We ran r²SCAN+D4 on delta-MgB$_2$H$_8$ ((100)-plane biaxial strain: -0.5%) and found that its volume is 8.3 Å³/atom.

We ran DFT-PBE on lanthanum nickel borocarbide in I4/mmm and found that its volume is 11.8 Å³/atom.

When AlScGa$_2$O$_6$ in R3 is calculated with MACE-MPA-0 (machine-learned potential), the volume is 10.1 Å³/atom.

When AlInAsSb in Pmm2 (at p = 2 GPa) is calculated with DFT-PBEsol, the volume is 22.0 Å³/atom.

We ran MACE-MPA-0 (machine-learned potential) on Ga$_6$InAs$_7$ in R3m (at p = 6 GPa) and found that its volume is 22.6 Å³/atom.

We ran r²SCAN+D3(BJ) on Al4Se3S in P3m1 and found that its volume is 24.1 Å³/atom.

When K3LuV2O8 in P-3m1 is calculated with PBE+U, the volume is 16.7 Å³/atom. In experiments on it, the volume is 16.07 Å³/atom (293 K, diffraction).

We ran MACE-MPA-0 (machine-learned potential) on ZnCd$_2$BeSe$_4$ in Pm and found that its volume is 25.0 Å³/atom.

We ran DFT (LDA) on ZnSnN2 in P3m1 and found that its volume is 13.3 Å³/atom.

When Mo$_4$Ta in Fmmm is calculated with EAM (force field), the volume is 16.0 Å³/atom.

When Ni$_2$Co$_2$RuSi$_{10}$ in R$\bar{3}$m ((0001)-plane biaxial strain: +1%) is calculated with DFT-PBEsol, the volume is 13.3 Å³/atom.

We ran PET-MAD-S 1.6 (machine-learned potential) on ZrTaN$_2$ in P3m1 (at p = 6 GPa) (remark: doubtful: it relaxed to a cell whose proportions differ from the given one's by over 8%) and found that its volume is 13.9 Å³/atom.